DFT results

Ca6Ir6AlGa2 (Immm); vdW-DF-C09 (remark: doubtful: it includes the strain energy of another functional's geometry); heat of formation: -0.57 eV atom⁻¹
K2MoOF5 (I4mm); DFT-LDA (remark: doubtful: it includes the strain energy of another functional's geometry); heat of formation: -2.91 eV atom⁻¹
Ir2Co4Pt (Imm2); DFT (PBEsol); heat of formation: 0.01 eV atom⁻¹
BaPtGaSnGe (Aem2); DFT (PBEsol); heat of formation: -0.71 eV atom⁻¹
SrH2F4 (Fddd); DFT (PBEsol); heat of formation: -2.71 eV atom⁻¹
MgTl2SiTe4 (I-42m); HSE06 hybrid DFT; heat of formation: -0.48 eV atom⁻¹
Ba2SiTeS3 (Cc); SCAN (remark: doubtful: it includes the strain energy of another functional's geometry); heat of formation: -1.70 eV atom⁻¹
Sc4BiTe3 (Cmmm); SOGGA11; heat of formation: -1.35 eV atom⁻¹
Ti5WRu6 (Immm); r2SCAN+rVV10+SOC (remark: doubtful: it includes the strain energy of another functional's geometry); heat of formation: -0.66 eV atom⁻¹
ZrMnZn4 (F-43m); DFT (PBEsol); heat of formation: -0.14 eV atom⁻¹
VO2 (C2/m); HSE06 hybrid DFT; heat of formation: -2.51 eV atom⁻¹; vs measured: VO2 (P21/c): formation enthalpy = -713.8 kJ/mol (298 K, Kubaschewski thermochemical tables)
K4CdBi2 (R-3m); HSE06 hybrid DFT; heat of formation: -0.43 eV atom⁻¹
PbBrI (Pnma); PET-MAD-S 1.6+D3(BJ) (machine-learned potential); heat of formation: -1.12 eV atom⁻¹
Lu2TlF7 (Cmmm); r2SCAN+SOC (remark: doubtful: it includes the strain energy of another functional's geometry); heat of formation: -3.87 eV atom⁻¹
CoSn4 (I4_1/acd); r2SCAN meta-GGA; heat of formation: 0.07 eV atom⁻¹
Mo3PtSe4Te4 (R3m); DFT (PBEsol); heat of formation: -0.40 eV atom⁻¹
ScBiSe (P4/nmm); DFT (PBEsol); heat of formation: -1.08 eV atom⁻¹
TiSn7O16 (C2); SevenNet-0 (machine-learned potential); heat of formation: -1.84 eV atom⁻¹
Co2AuCuSn4 (P-3m1); SevenNet-0 (machine-learned potential); heat of formation: -0.10 eV atom⁻¹
PuPt2Si2 (P4/nmm); r2SCAN meta-GGA (remark: not the ground state; doubtful: it includes the strain energy of another functional's geometry); heat of formation: -1.06 eV atom⁻¹
CsRbH2Br3Cl (C2); DFT (PBEsol); heat of formation: -1.22 eV atom⁻¹
Co2NiPtCu6 (Pm); N12; heat of formation: 0.02 eV atom⁻¹
V2WB6 (P6/mmm); DFT (PBEsol); heat of formation: -0.58 eV atom⁻¹
Rb2CdZn2O4 (C2/m); r2SCAN+D4; heat of formation: -1.47 eV atom⁻¹
SrPdSn (P-62m); PET-OMAD-S (machine-learned potential); heat of formation: -0.75 eV atom⁻¹
MgIn2AlSn2 (Ibam); PET-MAD-S 1.6 (machine-learned potential); heat of formation: 0.03 eV atom⁻¹
YZr2Zn (P4mm); PET-OMat-S (machine-learned potential); heat of formation: -0.11 eV atom⁻¹
CrAg8 (I4/mmm); HSE06 hybrid DFT (remark: doubtful: it includes the strain energy of another functional's geometry); heat of formation: 0.04 eV atom⁻¹
In4SeS3, sheet; rSCAN (remark: doubtful: it includes the strain energy of another functional's geometry); heat of formation: -0.70 eV atom⁻¹
Mg2NiPdO6 (R3); MS2 (remark: doubtful: it includes the strain energy of another functional's geometry); heat of formation: -1.56 eV atom⁻¹
HfPtZn (P-62m); r2SCAN-L (remark: doubtful: it includes the strain energy of another functional's geometry); heat of formation: -0.79 eV atom⁻¹
Sn2PtS5Se (Cm); revTPSS (remark: doubtful: it includes the strain energy of another functional's geometry); heat of formation: -0.45 eV atom⁻¹